Simulation summary

| Formula | Symmetry | Case | Method | Remark | Result | measured |
|---|---|---|---|---|---|---|
| Mg1 Pb1 S3 Sn1 | P3m1, #156 | - | hybrid DFT (HSE06) | - | lattice parameter along the a axis 3.995 Å; lattice parameter c 9.959 Å | - |
| BeCd3S2Te2 | R3m | - | hybrid DFT (HSE06) | - | lattice parameter along the a axis 4.228 Å; lattice parameter c 41.78 Å; density 5.126 g/cm^3; mean nearest-neighbor separation 2.454 Å; shortest interatomic distance d_min 2.065 Å | - |
| B2 Ni1 W2 | Immm, #71 | C_{B}, 1 in 14 | DFT (r2SCAN) | - | lattice parameter along the a axis 3.184 Å; length of lattice vector b 4.538 Å; lattice parameter c 7.061 Å; avg. dopant–NN distance 1.763 Å; atomic volume change ΔΩ/Ω_0 -0.276 % | - |
| Cs2SnCl4Br2 | I4/mmm | I substituting for Cl, 1 in 16 | hybrid DFT (HSE06) | - | lattice parameter along the a axis 7.758 Å; lattice parameter c 10.79 Å; avg. dopant–NN distance 2.823 Å; atomic volume change ΔΩ/Ω_0 2.103 % | - |
| Sb1 Si2 Te3 Y6 | P-1, #2 | Ge_{Si}, 1 in 6 | DFT (r2SCAN) | - | lattice parameter along the a axis 4.280 Å; length of lattice vector b 8.690 Å; lattice parameter c 9.666 Å; mean dopant–neighbour distance over the 6 closest atoms 2.904 Å; atomic volume change ΔΩ/Ω_0 0.094 % | - |
| molybdite (MoO3) | - | Fe_{Mo}, 25% Fe | r2SCAN+rVV10 | - | lattice parameter along the a axis 13.31 Å; length of lattice vector b 3.644 Å; lattice parameter c 3.962 Å; mean dopant–neighbour distance over the 4 closest atoms 1.738 Å; atomic volume change ΔΩ/Ω_0 -2.861 % | - |
| Bi1 In1 | - | (010) film, about 8 Å thick (on the ordered crystal's own axes) | DFT-PBEsol | - | lattice parameter along the a axis 3.290 Å; length of lattice vector b 6.220 Å; mean nearest-neighbor separation 3.110 Å; distance between the outermost atomic planes 5.653 Å | - |
| Ru8GeSi7 | P4/mmm | Sb substituting for Si (site 5 of 5), 14.3% Sb | DFT (r2SCAN) | - | lattice parameter along the a axis 4.159 Å; lattice parameter c 12.15 Å; mean dopant–neighbour distance over the 8 closest atoms 2.690 Å; atomic volume change ΔΩ/Ω_0 4.989 % | - |
| Ag1 Ca2 Ga6 Sn1 | C222, #21 | Sr_{Ca}, 1 in 6 | DFT-PBEsol | - | lattice parameter along the a axis 6.149 Å; length of lattice vector b 6.146 Å; lattice parameter c 10.94 Å; mean dopant–neighbour distance over the 16 closest atoms 3.413 Å; atomic volume change ΔΩ/Ω_0 0.820 % | - |
| Ir1 Mo1 Ru5 W1 | Amm2, #38 | - | DFT (r2SCAN) | - | lattice parameter along the a axis 4.338 Å; length of lattice vector b 5.476 Å; lattice parameter c 9.473 Å; density 14.42 g/cm^3; mean nearest-neighbor separation 2.677 Å; mean Ir–neighbor distance (12 nearest neighbors) 2.714 Å | - |
| Hg1 Se3 Te3 Zn5 | Cm, #8 | I_{Te} (site 2 of 3), 1 in 9 | DFT (r2SCAN) | - | lattice parameter along the a axis 15.67 Å; length of lattice vector b 4.231 Å; lattice parameter c 10.14 Å; mean dopant–neighbour distance over the 4 closest atoms 2.868 Å; atomic volume change ΔΩ/Ω_0 1.474 % | - |
| V4Co5Sb5 | I-4 | Mo substituting for V, 1 in 8 | DFT (r2SCAN) | - | lattice parameter along the a axis 9.045 Å; lattice parameter c 5.759 Å; mean dopant–neighbour distance over the 4 closest atoms 2.436 Å; atomic volume change ΔΩ/Ω_0 0.639 % | - |
| CsCdBr3 | P63/mmc | - | hybrid DFT (HSE06) | - | lattice parameter along the a axis 7.843 Å; lattice parameter c 6.853 Å | a = 7.681, c = 6.726 Å |
| FeCo2NiB4 | Pm | - | DFT (r2SCAN) | - | lattice parameter along the a axis 3.897 Å; length of lattice vector b 3.049 Å; lattice parameter c 5.138 Å | - |
| tetradymite-type Bi2Se2Te | - | Al on the Bi site, 1 in 14 | r2SCAN+rVV10 | - | lattice parameter along the a axis 4.207 Å; lattice parameter c 29.77 Å; mean dopant–neighbour distance over the 6 closest atoms 2.762 Å; atomic volume change ΔΩ/Ω_0 -1.490 % | - |
| As2 Ba1 Ni2 O8 | R-3, #148 | Ir_{As}, 1 in 8 | hybrid DFT (HSE06) | - | lattice parameter along the a axis 4.968 Å; lattice parameter c 24.17 Å; mean dopant–neighbour distance over the 4 closest atoms 1.841 Å; atomic volume change ΔΩ/Ω_0 0.753 % | - |
| Ba2Sr6Ca | C2/m | - | DFT (r2SCAN) | - | lattice parameter along the a axis 13.45 Å; length of lattice vector b 6.173 Å; lattice parameter c 12.89 Å; density 2.720 g/cm^3; mean nearest-neighbor separation 4.191 Å; interaxial angle β in the conventional cell 106.5 degrees | - |
| Mn1 Rh3 Zr4 | P4/mmm, #123 | Hf_{Zr} (8-fold site), 1 in 16 | DFT (r2SCAN) | - | lattice parameter along the a axis 3.273 Å; lattice parameter c 12.85 Å; mean dopant–neighbour distance over the 8 closest atoms 2.796 Å; atomic volume change ΔΩ/Ω_0 -0.160 % | - |
| Bi1 Ca2 Mn1 O6 | C2/m, #12 | - | DFT (r2SCAN) | not the ground state | lattice parameter along the a axis 9.529 Å; length of lattice vector b 5.586 Å; lattice parameter c 5.613 Å; density 5.903 g/cm^3; mean nearest-neighbor separation 2.028 Å; interaxial angle β in the conventional cell 124.0 degrees | - |
| Mo3 Nb2 W4 | P-3m1, #164 | - | DFT (r2SCAN) | - | lattice parameter along the a axis 4.512 Å; lattice parameter c 8.295 Å | - |
| ordered PbSe0.375Te0.625 | P-4m2, #115 | - | DFT (r2SCAN) | - | lattice parameter along the a axis 6.418 Å; lattice parameter c 12.80 Å | - |
| O2 Si1 | P6_322, #182 | Be_{Si}, 1 in 12 | hybrid DFT (HSE06) | - | lattice parameter along the a axis 5.056 Å; lattice parameter c 8.564 Å; atomic volume change ΔΩ/Ω_0 -0.817 % | - |
| As2 Ba1 Cu1 Li1 | P4/nmm, #129 | - | DFT (r2SCAN) | - | lattice parameter along the a axis 4.496 Å; lattice parameter c 10.34 Å; density 5.681 g/cm^3; mean nearest-neighbor separation 2.722 Å; mean Li–neighbor distance (4 nearest neighbors) 2.689 Å | - |
| Cu3 P2 Y1 | P-3m1, #164 | - | DFT (r2SCAN) | - | lattice parameter along the a axis 3.953 Å; lattice parameter c 6.599 Å; density 6.349 g/cm^3; mean nearest-neighbor separation 2.456 Å; shortest interatomic distance d_min 2.343 Å | - |